First-principles data

Calculations on Na2MnF6 (space group #225) with LDA+U yield a net spin moment of 0.33 μ_B/atom. With WC, we obtain for CoAg (space group #187) a net spin moment of 0.88 μ_B/atom. With DFT-PBEsol, we obtain for Ru7Co (space group Pmmm) a net spin moment of 0.15 μ_B/atom. With DFT (LDA), we obtain for CrPtS4 (space group #10) a net spin moment of 0.39 μ_B/atom. Calculations on ReMn2Cu3Al6 (space group #12) with DFT-PBE yield a net spin moment of 0.42 μ_B/atom. In the lab, MnFeCoGe (F-43m) shows a saturation moment per atom of 0.95 μB (quaternary Heusler, Y type, quoted from earlier experiment). With DFT-PBEsol, we obtain for MnFeCoGe (space group F-43m) a net spin moment of 1.00 μ_B/atom. Calculations on rhodochrosite (MnCO3) (space group R-3c) (+2% biaxial strain in the (10-10) plane, other dimensions held) with DFT-r2SCAN yield a net spin moment of 0.00 μ_B/atom. Calculations on Co6TiSiGe5 (space group #183) with DFT-PBE yield a net spin moment of 0.03 μ_B/atom.